Calculated properties

Formula & Symmetry & System & Theory & Remark & Result & experimental value \\
\hline
SSe$_{3}$W$_{2}$ & - & freestanding sheet, +2.4% equibiaxial in-plane strain & DFT (r2SCAN) & doubtful & ionization potential (IP) 5.3 eV & - \\
TaS$_{2}$ (tantalum(IV) sulfide) & - & freestanding sheet, +1% equibiaxial in-plane strain & PET-OMat-S (machine-learned potential) & - & strain energy 2.815 meV/atom; average in-plane stress σ$_{2D}$ (+ tensile, − compressive) 1.383 N/m & - \\
ZrTiSe4 & P-4m2 & - & LAK & - & calculated bandgap 0.4 eV & - \\
Co2Ni2SiGe3 & Pm & - & DFT (LDA) & - & ΔE$_{f}$ -0.3 eV per atom & - \\
AsCsFe$_{2}$Si & I4mm, tetragonal & biaxially strained by +0.5% in the (001) plane & DFT (PBEsol) & - & magnetic moment per atom 0.5 Bohr magnetons per atom & - \\
Na2O & Fm-3m & - & DFT (PBEsol) & - & a-axis lattice constant 5.529 Å; ρ 2.436 g cm⁻³; average nearest-neighbor distance ⟨d$_{NN}$⟩ 2.394 Å; shortest Na nearest-neighbour distance 2.394 Å; maximum first-shell bond length around sodium 2.394 Å & a = 5.56 Å (fcc, 298 K), density = 2.36 g/cm³ \\
Sr4Al2TaNbO12 & I4/mmm & - & DFT (PBE) & - & G$_{VRH}$ 108.0 GPa; VRH-averaged elastic modulus E 265.9 GPa; C$_{11}$ 326.3 GPa; C$_{12}$ 100.6 GPa; C$_{13}$ 95.22 GPa & - \\
Sc6HgAlC2 & P4/mmm & -2.25% biaxial strain in the (001) plane & PET-OMat-S (machine-learned potential) & - & average volume per atom 18 Å3/atom & - \\
marcasite-type ruthenium diarsenide & Pnnm, orthorhombic & biaxially strained by +1.6% in the (001) plane & MS2 & doubtful: the k-points may have missed a band edge, or a crossing of bands & calculated bandgap 0.6 eV & unstrained RuAs2 (Pnnm): band gap = 0.69 eV (powder, temperature-dependent resistivity) \\
L12 FeNi$_{3}$ & - & - & DFT (LDA) & - & magnetic moment per atom 1.1 Bohr magnetons per atom & saturation moment per atom = 1.2 μB (Cu3Au type, 0 K, ordered state) \\
Si$_{4}$TiZr & F222, orthorhombic & at a pressure of 2.5 GPa & SCAN & - & density of states N(E) averaged over approximately E$_{F}$ ± 0.2 eV 0.335 states/eV per atom & - \\
AgNi & P4/mmm, tetragonal & uniaxial strain ∥ [001]: +1.2% & DFT (PBEsol) & - & average volume per atom 13 Å3/atom & - \\
Ba3ZrTi2O9 & P4/mmm & - & revPBE & doubtful: it includes the strain energy of another functional's geometry & ΔE$_{f}$ -3.0 eV per atom & - \\
Pd$_{4}$Pt$_{2}$Si$_{3}$ & Amm2, orthorhombic & - & r2SCAN+rVV10 & - & average volume per atom 14 Å3/atom & - \\
Ge$_{2}$NiPd & Pmn2$_{1}$, orthorhombic & +1% [001] uniaxial strain, lateral dimensions fixed & DFT (r2SCAN) & - & density of states N(E) averaged over approximately E$_{F}$ ± 0.2 eV 0.312 states/eV per atom; strain energy 0.831 meV/atom; uniaxial stress (tension positive) 1.841 GPa & - \\
PbCO4 & P4/nbm & - & MACE-MPA-0 (machine-learned potential) & - & lowest optical phonon frequency at Γ (imaginary shown as negative) 30.21 cm-1 & - \\
K$_{4}$P$_{2}$Zn & C222$_{1}$, orthorhombic & +4.5% biaxial strain in (001), no Poisson relaxation & DFT (LDA) & doubtful & direction-averaged hole mass m$_{h}$ (harmonic mean) 1.284 m_e & - \\
Ag$_{2}$Hg & P6/mmm, hexagonal & - & DFT (PBE) & - & average volume per atom 20 Å3/atom & - \\
As$_{2}$In$_{3}$P & I$\bar{4}$m2, tetragonal & - & DFT (PBE) & - & lowest optical phonon frequency at Γ (imaginary shown as negative) 50.29 cm-1 & - \\
O$_{4}$SbY & I4$_{1}$/amd, tetragonal & - & DFT (LDA) & doubtful & direction-averaged hole mass m$_{h}$ (harmonic mean) 2.628 m_e & - \\
WNb & Pm-3m & on the lattice of WMo & DFT (LDA) & - & density of states N(E) averaged over approximately E$_{F}$ ± 0.2 eV 0.475 states/eV per atom; average Fermi velocity 9.902 10⁵ m/s; orientationally averaged unscreened plasma frequency 9.146 eV; bulk resistivity × MFP, directional mean 6.102 10⁻¹⁶ Ω m² & - \\
Ag$_{2}$CuNi & P4/mmm, tetragonal & at a pressure of 16 GPa & EAM (force field) & - & average volume per atom 13 Å3/atom & - \\
VN (vanadium mononitride) & P6$_{3}$/mmc, hexagonal & +1% biaxial strain in (0001), no Poisson relaxation & DFT (PBEsol) & - & lowest optical phonon frequency at Γ (imaginary shown as negative) 244.6 cm-1 & - \\
Fe$_{2}$Pd$_{3}$Pt$_{3}$ & P4mm, tetragonal & - & DFT (PBEsol) & - & ρ 14.90 g cm⁻³; average nearest-neighbor distance ⟨d$_{NN}$⟩ 2.708 Å; a-axis lattice constant 3.840 Å; cell parameter along the c axis 7.679 Å; average of the 12 shortest interatomic distances from the Pd site 2.712 Å & - \\
CSiO4 & I41md & -1.2% uniaxial strain along [110] & PBEsol+D3 & - & calculated bandgap 4.9 eV & - \\
NiSe$_{2}$Zn & R$\bar{3}$m, rhombohedral & - & DFT (r2SCAN) & - & average volume per atom 17 Å3/atom & - \\
Ag$_{2}$BrI & C2/m, monoclinic & +1.2% shear, axes [010] and [100] & GFN1-xTB (tight binding) & - & direction-averaged hole mass m$_{h}$ (harmonic mean) 0.496 m_e; strain energy 0.267 meV/atom; τ 0.262 GPa & - \\
AgLu$_{2}$NaO$_{4}$ & I$\bar{4}$m2, tetragonal & - & MACE-MPA-0 (machine-learned potential) & - & K$_{0}$ 116 GPa & - \\
YTlS2 & P63/mmc & - & B3LYP & - & calculated lowest direct bandgap 3.631 eV & - \\
InF3 & Pm-3m & on the lattice of ScF3 & DFT (r2SCAN) & - & calculated bandgap 5.3 eV & unstrained InF3 (R-3c): band gap = 8.2 eV \\
Al2B2N3Sb & Amm2 & at 8 GPa & r2SCAN+rVV10 & - & density of states N(E) averaged over approximately E$_{F}$ ± 0.2 eV 0.154 states/eV per atom & - \\
Ba$_{3}$P$_{2}$SZn & P4/mmm, tetragonal & - & DFT (PBE) & - & average volume per atom 34 Å3/atom & - \\